According to GGA-PBEsol, a 2D form of MoSeTe (cell parameters taken from SnTeSe) has a magnetic moment of 0.58 μB per atom.
At the GGA-PBE level, Ta2N (P-31m) shows a density of states within about 0.2 eV of the Fermi level of 0.347 states/eV per atom.
According to rigid-ion Morse (force field), ordered Mg₀.₄Zn₀.₆O (No. 8) (-1% isotropic strain within the (001) plane) has a volume of 11.8 Å³ per atom.
At the DFT-LDA level, CdMg₂ (No. 63) shows a density of states within about 0.2 eV of the Fermi level of 0.286 states/eV per atom.
According to MACE-MPA-0 (machine-learned potential), Fe₇IrMnNi₅ (No. 99) has a formation energy of -0.01 eV per atom.
According to GGA-PBEsol, hexagonal delafossite CuO₂Sc (+2.4% isotropic strain within the (101̄0) plane) has a volume of 12.9 Å³ per atom. In experiments on unstrained CuO2Sc (P63/mmc), the volume is 12.77 Å³/atom (50 K, diffraction).
According to revTPSS, ordered Ge₀.₂₅Si₀.₇₅O₂ (No. 150) (remark: doubtful: it includes the strain energy of another functional's geometry) has a formation energy of -2.48 eV per atom.
At the PBE+D3(BJ) level, InGaSeTe (R3m) (+3% biaxial strain in the (0001) plane) (remark: without LO-TO splitting) shows a highest zone-center phonon of 240 cm⁻¹.
According to CHGNet 0.3.0 (machine-learned potential), Mn₄Ni₃Pd (No. 229) (at a pressure of 8 GPa) has a volume of 12.4 Å³ per atom.
At the r²SCAN level, aluminum antimonide (No. 8) (P1 before optimization) shows a density of states within about 0.2 eV of the Fermi level of 0.444 states/eV per atom.
At the MACE-MPA-0 (machine-learned potential) level, Bi₄INO₄ (No. 12) shows a lowest optical phonon at the zone centre (negative if imaginary) of -159.8 cm⁻¹.
At the MACE-MPA-0 (machine-learned potential) level, ordered Sn₀.₃₇₅Si₀.₆₂₅ (No. 215) shows a lowest optical phonon at the zone centre (negative if imaginary) of 79.07 cm⁻¹.
According to DFT-LDA, Bi₂Pb₂Te₅ (No. 164) has a lowest optical phonon at the zone centre (negative if imaginary) of 29.01 cm⁻¹.
According to LAK, ordered Ba₀.₅Sr₀.₅Zr₀.₅Ti₀.₅O₃ (No. 25) has a calculated smallest direct gap of 3.096 eV.
At the r²SCAN level, FeB-type titanium monosilicide (No. 62) (ε_[001] = +1%, uniaxial) shows a lowest optical phonon at the zone centre (negative if imaginary) of 170.8 cm⁻¹.
According to HSE, elpasolite cesium sodium scandium chloride has a calculated band gap of 5.63 eV.
According to GGA-PBEsol, Mg3Zn4O7 (R3m) (R3m order with 29% unlike pairs) has an electron effective mass of 0.23 electron masses.
According to GGA-PBE, AuNiPdZn (No. 216) has a density of states within about 0.4 eV of the Fermi level of 0.655 states/eV per atom.
According to PBE+D3(BJ), ordered TaW₀.₅Mo₀.₅Se₄ (No. 25) has a lattice constant a of 3.352 Å, a lattice constant b of 12.63 Å, a lattice constant c of 5.814 Å, a density of 8.594 g/cm³, a mean distance to the nearest neighbour of 2.554 Å and a shortest distance from Ta to its first shell of neighbours of 2.573 Å.
According to PBE+D3(BJ), ordered La₂S₁.₅Te₁.₅ (No. 160) (remark: without LO-TO splitting) has a highest zone-center phonon of 242 cm⁻¹.
At the GGA-PBE level, BrMg₂P (No. 160) (under biaxial strain of -3% in the (112̄0) plane, other dimensions fixed) (remark: doubtful) shows a hole mass (harmonic mean over directions) of 0.361 m_e.
According to PET-OMat-S+D3(BJ) (machine-learned potential), Al₃AsP₂ (No. 25) has a formation energy of -0.52 eV per atom.
According to GW (G0W0 from PBE), ordered WS₁.₅Te₀.₅ (No. 156) has a calculated smallest direct gap of 1.419 eV.
At the GGA-PBE level, γ-platinum dibismuthide (-1% isotropic strain within the (0001) plane) shows a lattice constant a of 6.610 Å, a lattice constant c of 6.395 Å, a density of 12.62 g/cm³, a mean distance to the nearest neighbour of 2.821 Å, a shortest distance from Pt to its first shell of neighbours of 2.782 Å and a longest distance from Pt to its first shell of neighbours of 2.977 Å. Experimentally, unstrained PtBi2 (pyrite, Pa-3) has a density of 13.526 g/cm³ (298 K). Experimentally, unstrained PtBi2 (trigonal layered, P31m) has a = 6.571, c = 6.159 Å (single crystal).
According to rev-vdW-DF2, CoBr2 (C2/m) has a magnetic moment of 0.00 μB per atom.
At the GGA-PBEsol level, GaLiS₄V (No. 74) (+3% isotropic strain within the (100) plane) (remark: doubtful) shows an energy relative to the unstrained cell of 9.686 meV/atom.
According to GGA-PBEsol, BaCuO₅RuY (No. 99) (+0.8% isotropic strain within the (001) plane) has a lattice constant a of 3.932 Å, a lattice constant c of 7.395 Å, a density of 6.839 g/cm³, a mean distance to the nearest neighbour of 2.104 Å, a shortest distance from Y to its first shell of neighbours of 2.347 Å and a longest distance from Y to its first shell of neighbours of 2.483 Å.
According to r2SCAN+D3(BJ)-ATM, Cs2SnI6 (Fm-3m) (+1% biaxial strain in the (110) plane) has an energy relative to the unstrained cell of 0.668 meV/atom and a mean in-plane stress, positive in tension of 0.238 GPa.
According to PBE+D3(BJ), S₆TaTe₂W₃ (No. 187) (+3% isotropic strain within the (0001) plane) has a strain normal to the (0001) plane of -0.925 %.
At the AM05 level, Fe₃Mo₃Sn₆Zr (No. 35) (cell parameters taken from ZrMo₃Fe₃Ge₆) shows a density of states within about 0.4 eV of the Fermi level of 0.695 states/eV per atom, a spin polarisation near the Fermi level of -24.08 % and a largest spin moment on one atom of 1.967 μB.
According to GGA-PBEsol, LiScSn (No. 216) has an elastic constant C44 of 38.79 GPa, a Poisson's ratio (Hill average) of 0.249, a longitudinal speed of sound in a polycrystal of 4.634 km/s, a transverse speed of sound in a polycrystal of 2.679 km/s and an elastic Debye temperature of 323.2 K.
According to GGA-PBEsol, Fe5Ni3 (C222) has a magnetic moment of 1.81 μB per atom. In experiments on Fe0.625Ni0.375 (alloy), the saturation moment per atom is 1.914 μB (2 K, mean moment, mainly fcc).